Computed values

Crystal	Symmetry	Method	Result	observed
Pb15BeZr16O48	Imm2	r2SCAN	ΔEf -2.71 eV/atom	-
Nb3ZnN	Cmcm	r2SCAN	shear modulus μ 99 GPa; tensile modulus 257 GPa	-
OSn	Cmce	HSE06+D3	ΔEf -1.13 eV/atom	OSn (P4/nmm): formation enthalpy -285.8 kJ/mol (298 K, Barin thermochemical tables)
Fe2O5P	C2/c	r2SCAN+U	shear modulus μ 69 GPa; tensile modulus 183 GPa	-